DFT results

MS2 run on zircon-type LuO4P (I4_1/amd) finished: isotropic shear modulus = 73.2 GPa, isotropic Young's modulus = 191 GPa, isotropic Poisson's ratio = 0.306, elastic constant C11 = 300 GPa, elastic constant C12 = 33.9 GPa, elastic constant C13 = 114 GPa [experiment: shear modulus = 73.3 GPa (Hill average of elastic constants measured by Brillouin scattering), Young's modulus = 192.1 GPa (Hill average of elastic constants measured by Brillouin scattering), Poisson's ratio = 0.31 (Hill average of elastic constants measured by Brillouin scattering), C11 = 320 GPa (Brillouin scattering), C12 = 36 GPa (Brillouin scattering), C13 = 115 GPa (Brillouin scattering)]
HSE06+D3 run on BaIn2La2S7 (Pbam) finished: calculated least direct gap = 2.12 eV